Simulation summary

Q: What does GGA-PBEsol give for zinc blende ZnTe?
A: The a is 6.068 angstrom, the mass density is 5.737 g/cm3, the nearest-neighbor distance averaged over all atoms is 2.628 angstrom and the average distance between Zn and its 4 nearest neighbours is 2.628 angstrom.
When it is measured, a = 6.101 Å (powder, X-ray diffraction) and the density is 5.72 g/cm³ (cubic, 298 K).